crystal	space group	system	functional	remark	result	lab value
rocksalt TiC	-	-	MEAM (force field)	-	volume per atom 10.8 Å³ per atom	volume 10.13 Å³/atom (diffraction)
AlBP2	R3m	-1% equibiaxial strain in (11-20)	MACE-MPA-0 (machine-learned potential)	-	strain energy 1.719 meV/atom; average in-plane stress (tensile positive) -1.702 GPa	-
Ir3RhAl4	Im-3m	-	DFT (PBEsol)	-	calculated energy gap 0.00 eV	-
InGaPAs	P3m1	-	HSE03	-	calculated energy gap 0.98 eV	-
cubic HgTe	F-43m	-	DFT (PBEsol)	-	volume per atom 34.6 Å³ per atom	volume 33.85 Å³/atom (diffraction)
Mo2CSi	P-6m2	-	r2SCAN meta-GGA	-	bulk modulus 269 GPa	-
berndtite (SnS2)	P-3m1	-	LDA (VWN)	-	hole effective mass (harmonic mean over directions) 0.622 m0	-
A15 V3Pt	-	-	DFT (PBEsol)	-	formation energy from the elements -0.45 eV/atom	-
rocksalt ScN	Fm-3m	P = 1.5 GPa	DFT (PBEsol)	-	volume per atom 11.1 Å³ per atom	ScN (Fm-3m) at ambient pressure: volume 10.94 Å³/atom (diffraction)
K	Im-3m	under uniaxial strain of +2% in the [110] direction	DFT (PBEsol)	-	average DOS within approximately ±0.2 eV of the Fermi level 0.733 states/eV per atom; mean Fermi velocity ⟨vF⟩ 8.361 10⁵ m/s; direction-averaged ωp 4.235 eV; direction-averaged ρλ 21.72 10⁻¹⁶ Ω m²; strain energy -0.717 meV/atom; σ_uniaxial (tensile > 0) -0.005 GPa	unstrained K (Im-3m): plasma energy 3.94 eV (from optical plasma edge, core polarisation neglected)
CuCl	F-43m	using the CuBr cell parameters	DFT (PBEsol)	doubtful: the gap is so narrow that the bands may be inverted	hole effective mass (harmonic mean over directions) 0.619 m0	unstrained CuCl (F-43m): hole mass 1.8 m_e (from exciton reduced and total masses, exciton spectroscopy)
ThCr2Si2-type LaCo2Si2	I4/mmm	-	PET-OMAD-S (machine-learned potential)	-	bulk modulus 126 GPa	-
Ba4SO3	Pm-3m	-	DFT-LDA	doubtful: the cell and its end members may not have kept one structure	BaS–BaO mixing energy (Fm-3m endmembers as reference) 205.2 meV/atom	-
hcp Mg	P63/mmc	+1% biaxial strain in the (0001) plane	DFT (PBEsol)	-	average DOS within approximately ±0.2 eV of the Fermi level 0.432 states/eV per atom; direction-averaged ωp 7.732 eV; ħω_p,ab 7.587 eV; ħω_p,c 8.013 eV; direction-averaged ρλ 9.488 10⁻¹⁶ Ω m²; in-plane ρλ product 9.783 10⁻¹⁶ Ω m²	-
NaI	Fm-3m	-	PET-OMAD-S (machine-learned potential)	-	volume per atom 32.9 Å³ per atom	volume 33.90 Å³/atom (diffraction)
fluorite CdF2	-	-0.8% equibiaxial strain in (001)	DFT (PBEsol)	-	calculated minimum direct band gap 3.346 eV	unstrained CdF2 (Fm-3m): smallest direct gap 8.7 eV
ordered LiBr0.75Cl0.25	Pm-3m	-	DFT (PBEsol)	-	Voigt–Reuss–Hill shear modulus 19.93 GPa; VRH Young's modulus 49.00 GPa; ω_max(Γ) of the simulation cell 240.1 cm⁻¹; LiCl–LiBr mixing energy (Fm-3m endmembers as reference) 10.91 meV/atom; Poisson's ratio (Voigt–Reuss–Hill average) 0.229; polycrystalline longitudinal elastic wave velocity vl 4.136 km s⁻¹	-
HfSnC2	P-4m2	-	DFT (PBE)	-	average electron effective mass 0.31 m0	-
Hf3VN4	P4/mmm	-	DFT-LDA	doubtful	volume per atom 10.6 Å³ per atom	-
α-CsCl	Pm-3m	-	r2SCAN meta-GGA	-	calculated minimum direct band gap 5.906 eV	band gap 8.0 eV
TiMo3	P4/mmm	-	DFT (PBE)	-	volume per atom 15.7 Å³ per atom	-
IrRhCu2	P3m1	-	r2SCAN meta-GGA	-	average DOS within approximately ±0.2 eV of the Fermi level 0.897 states/eV per atom; mean Fermi velocity ⟨vF⟩ 3.840 10⁵ m/s; Voigt–Reuss–Hill shear modulus 99.98 GPa; VRH Young's modulus 262.0 GPa; elastic constant C11 415.8 GPa; elastic constant C12 173.8 GPa	-
GaAl2P2As	Cm	-	DFT (PBEsol)	-	total (electronic + ionic) dielectric constant 11.7	-
rocksalt ZrC	Fm-3m	+3% equibiaxial strain in (001)	DFT (PBEsol)	-	lowest optical phonon frequency at Γ (imaginary shown as negative) 351.7 cm⁻¹; phonon-induced electrical resistivity parallel to the basal plane at room temperature 21.77 micro-ohm cm; e-ph resistivity at room temperature (I ∥ c) 18.40 micro-ohm cm; electron-phonon interaction constant lambda 0.214; electronic mean free path ℓ at room temperature 17.27 nm	unstrained ZrC (cubic (A1), Fm-3m): resistivity 42 μΩ cm; unstrained ZrC (cubic, Fm-3m): resistivity 70 μΩ cm